Simulation summary

When Li3GdSb2 (#164) is calculated with HSE, the density of electronic states g(E) within roughly 0.2 eV on either side of the Fermi level is 0.022 states/eV per atom, the near-EF spin polarization is 89.58 % and the largest local magnetic moment (spin contribution) is 6.905 Bohr magnetons.

We ran GGA-PBEsol on Ag5Sn2 (#123) (remark: without LO-TO splitting) and found that its highest phonon wavenumber at q = 0 (without LO–TO splitting) is 160 1/cm.

When CaY2Au2AgIn3 (#8) is calculated with HSE, the calculated band gap is 0.00 eV.

When AuZn5 (#189) is calculated with PET-OMat-S (machine-learned potential), the G_Hill is 22.84 GPa, the Young's modulus E in the Hill approximation is 62.25 GPa, the C11 is 147.5 GPa, the C12 is 70.47 GPa, the C13 is 77.18 GPa and the C33 is 66.40 GPa.

When Ti6C2O (#136) is calculated with LDA, the density of electronic states g(E) within roughly 0.4 eV on either side of the Fermi level is 0.597 states/eV per atom.

We ran r²SCAN on Hf2ZrSn2Te10 (#164) (remark: doubtful: it includes the strain energy of another functional's geometry) and found that its formation enthalpy is -0.66 eV/atom.

When MoRu6 (#12) is calculated with r²SCAN, the d_min(Mo–first shell) is 2.705 Å and the d_max from Mo to its first coordination shell is 2.710 Å.

We ran r²SCAN+rVV10 on β-tin Si (I41/amd) and found that its V/N is 15.2 Å^3/atom. Experiment gives Si (Fd-3m) a volume of 20.02 Å³/atom (300 K, diffraction).